hexagonal diamond Si (P63/mmc), +0.8% uniaxial strain along [0001]
functional: PET-OMAD-S (machine-learned potential)
volume: 20.1 Å³ per atom
experiment: unstrained Si (Fd-3m): volume 20.02 Å³/atom (diffraction)

GeSi3O8 (P321, #150), P321 ordered phase, 12% dissimilar pairs
functional: PW91
remark: doubtful: it includes the strain energy of another functional's geometry
energy of formation: -2.44 eV per atom

CaCu5-type YNi5
functional: r2SCAN+rVV10
remark: doubtful: it includes the strain energy of another functional's geometry
energy of formation: -0.30 eV per atom
experiment: formation enthalpy -204.6 kJ/mol (298 K, experimental value quoted from Pasturel et al.)

KLaTiNbO6 (F-43m, #216)
functional: DFT (PBEsol)
lattice constant a: 7.885 Å
density: 5.620 g/cm³
mean distance to the nearest neighbour: 2.125 Å

CuTiF6 (P-1), on the lattice of CuSnF6
functional: DFT (PBEsol)
largest spin moment on one atom: 0.742 μB

wurtzite cadmium telluride (P63mc, #186), optimized starting from the Cmc2_1 phase
functional: PBE0
theoretical smallest direct gap: 2.150 eV
energy relative to the wurtzite structure: 0.00 meV/atom
experiment: CdTe (P63mc): band gap 1.47 eV (film, UV-Vis absorption)

Sn3CdO4 (Cm, #8)
functional: DFT-LDA
remark: doubtful: it relaxed to a cell whose proportions differ from the given one's by over 8%
volume: 15.3 Å³ per atom

Mn (Im-3m)
functional: optB88-vdW
remark: not the ground state
bulk modulus: 238 GPa
experiment: Mn (I-43m): bulk modulus 124 GPa (compressibility)

SnGeS2 (Pmn21)
functional: rev-vdW-DF2
volume: 22.7 Å³ per atom

AuAlH4 (Cmmm, #65)
functional: rev-vdW-DF2
energy of formation: 0.23 eV per atom

AlNbO4 (Pbcn), +2.4% biaxial strain in the (001) plane, other dimensions held
functional: r2SCAN meta-GGA
mean distance to the nearest neighbour: 1.905 Å
shortest distance from Nb to its first shell of neighbours: 1.929 Å
longest distance from Nb to its first shell of neighbours: 2.146 Å

HfTi7Si7Ge (Pm, #6)
functional: PET-OMat-S (machine-learned potential)
shear modulus (Hill average): 88.86 GPa
Young's modulus (Hill average): 220.9 GPa
Poisson's ratio (Hill average): 0.243
longitudinal speed of sound in a polycrystal: 7.046 km/s
transverse speed of sound in a polycrystal: 4.104 km/s
elastic Debye temperature: 544.8 K

cadmium sulfide (CdS) (P63/mmc, #194)
functional: GW (G₀W₀@PBE)
theoretical smallest direct gap: 1.156 eV
experiment: CdS (P63mc): band gap 2.42 eV

Ag2GaAlO4 (P-3m1, #164)
functional: SevenNet-l3i5 (machine-learned potential)
remark: without LO-TO splitting
top optical phonon: 676 cm⁻¹

SrMgHfTiO6 (Pmmm, #47)
functional: DFT (PBE)
density: 5.641 g/cm³
mean distance to the nearest neighbour: 2.135 Å
lattice constant a: 4.018 Å
lattice constant b: 5.632 Å
lattice constant c: 5.649 Å
mean distance from the Mg site to its 12 nearest neighbours: 2.818 Å

CuGaSeTe (Cm)
functional: TPSS
remark: doubtful: it includes the strain energy of another functional's geometry
energy of formation: -0.12 eV per atom